1. Al₂SrC₂ (space group P3̄m1, #164), carriers: electrons: PBEsol, with HSE06's band energies μ_e (best axis, full e–ph matrix elements) 230 cm²/Vs, basal-plane electron mobility (tetragonal, trigonal or hexagonal crystal) 230 cm²/Vs, μ_e ∥ c in a uniaxial crystal 100 cm²/Vs, electron mobility weighted by the density-of-states effective mass to the power 3/2 200 cm²/Vs, electron momentum relaxation time 40 fs, magnitude of the Seebeck coefficient at an electron concentration of 10¹⁸ cm⁻³ in that model 450 μV/K
2. BaBS₃ (space group P1, #1): r²SCAN+rVV10 bulk modulus K 31 GPa
3. VMnO₃-II: r²SCAN+U, with HSE06's ε∞ max. Gamma-point phonon frequency (incl. LO/TO splitting) 798 cm⁻¹, refractive index for light polarised along the slowest principal axis 2.74
4. wurtz-kesterite SnCdAg₂S₄: r²SCAN modulus of elasticity in shear 14 GPa, Young's modulus E 38 GPa
5. Mo₅Sc₄C₉ (space group P6̄m2, #187): r²SCAN electrical resistivity of a square nanowire 8 nm wide at 300 K (r2SCAN) 82.0 μΩ-cm
6. NbNdO₄ (space group C2/c, #15): HSE (remark: 4f levels left out) calculated bandgap energy 5.28 eV
7. Ga₂In₅ (space group Ibam, #72): r²SCAN average interband ε_2 from 800 to 2500 nm 109.7, mean absorption cross section per unit volume of a small sphere in water at wavelengths from 700 to 1350 nm 0.9 μm² per μm³, mean absorption cross section per unit volume of a small sphere in water at wavelengths from 400 to 700 nm 3.7 μm² per μm³
8. Ba₇Ca₂Si₁₂O₁₅C₆N₂₀ (space group P1, #1): PBE0 mean atomic volume 15.0 Å3/atom
9. Sr3V2WO9 (space group P4/mmm): r²SCAN ΔH_f -2.94 eV/atom
10. CuGaTeSe (space group Cc): r²SCAN+rVV10 mass density 5.85 g/cc, ΔE vs. competing phases 14 meV/atom, atomisation energy per atom 3.52 eV/atom
11. Ti4SiAs3 (space group P-6m2): r²SCAN bulk modulus K 126 GPa
12. NiS2O6F2 (space group P-3): r²SCAN+U+rVV10 (remark: the magnetic order is undecided) net magnetization 0.18 μB per atom
13. B1 MgTe, temperature: 600, bands: hse06, carriers: electrons, doping: 19: AMSET without the carriers' screening of phonons (r²SCAN's bands fitted to HSE06's, with spin-orbit coupling) electron mobility at 600 K (AMSET) 45 cm²/Vs, AMSET electron mobility along the second-best axis at 600 K 45 cm²/Vs, relative contribution of polar optical phonons to electron scattering in the pure crystal at 600 K 98 %, polar optical phonon scattering rate of electrons in the pure crystal at 600 K 165.7 per ps, AMSET carrier mobility at an n-type doping level of 10¹⁹ cm⁻³ and T = 600 K 42 cm²/Vs, AMSET n-type conductivity at 600 K for n = 10¹⁹ cm⁻³ 67 S/cm
14. Cu₆Na₄O₅ (space group P31c, #159): r²SCAN+U ΔH_f -1.00 eV/atom
15. Ga₆Er (space group P4/nbm, #125), (1 0 0) slab: r²SCAN surface energy per unit area 0.82 J m-2
16. Ga₅As₃S₃ (space group Pmm2, #25): r²SCANh calculated bandgap energy 1.83 eV
17. Pt₃TeSe₂ (space group P3̄m1, #164): rev-vdW-DF2 mass density 11.50 g/cc, ΔE vs. competing phases 48 meV/atom, Fermi-level density of states 0.54 per eV per atom
18. ZnZr₂Si₂As₂ (space group P4̄m2, #115): GGA-PBEsol net magnetization 0.00 μB per atom
19. Al₂Si₂O₇ (space group Fdd2, #43): r²SCAN κ_lat along the a axis at 300 K from the phonon Boltzmann equation in r2SCAN 18.24 W/(m K), lattice thermal conductivity along the b axis at 300 K (BTE, r2SCAN) 20.89 W/(m K), c-axis phonon thermal conductivity κ_ph at T = 300 K (Boltzmann transport equation, r²SCAN meta-GGA) 26.04 W/(m K), phonon MFP at 50% of cumulative κ_L at 300 K from the Boltzmann transport equation with r2SCAN 153.0 nm, isotopically pure average lattice thermal conductivity at 300 K (r2SCAN, BTE) 21.77 W/(m K), Γ_4ph/Γ_total of heat-carrying phonons at 300 K (r2SCAN, BTE) 5.3 %
20. Cs5Ta2Nb3O10F10 (space group I4/m): r²SCAN bulk modulus K 59 GPa
21. cubic TiCaO₃ (space group Pm3̄m, #221): G0W0 with the Bethe-Salpeter equation (from r²SCAN) (remark: estimated for the indirect exciton, with the direct one at 4.05 eV) calculated G0W0+BSE optical gap 3.54 eV; vs expt.: TiCaO3 (Pnma): band gap 3.4 eV (single crystal)
22. ScY₂Rb₃Se₆ (space group C2/m, #12): r²SCAN mean atomic volume 29.7 Å3/atom
23. Cr5C4N (space group Amm2), (011) surface, no spin: r²SCAN surface energy per unit area 3.62 J m-2
24. CuBa₂O₃ (space group Cmcm, #63): r²SCAN+U with independent particles and r²SCAN+U's gap, at long wavelengths independent-particle birefringence Δn in the long-wavelength limit 0.322, static refractive index in the independent-particle approximation 2.32
25. Na₇CN₂ (space group C2/m, #12): r²SCAN ħω_p,b 4.72 eV
26. Cu₂Co₂Ti₃Sb₄ (space group P4̄m2, #115): r²SCAN modulus of elasticity in shear 62 GPa, Young's modulus E 158 GPa
27. ordered Ga₀.₇₅Al₀.₂₅ (space group Pm3̄m, #221): r²SCAN ΔH_f 0.13 eV/atom
28. Pd₃BH (space group R3c, #161): r²SCAN ΔE vs. competing phases 22 meV/atom, Fermi-level density of states 0.25 per eV per atom
29. ZnMg₂S₃ (space group I4̄m2, #119): HSE ΔH_f -1.36 eV/atom
30. V₂IClF₄ (space group Pmma, #51): r²SCAN+U+rVV10 bulk modulus K 34 GPa
31. Ga₄CdAs₄S (space group R3m, #160): r²SCAN bulk modulus K 70 GPa
32. CdCa₄Si₇ (space group P6̄m2, #187): r²SCAN mean atomic volume 21.3 Å3/atom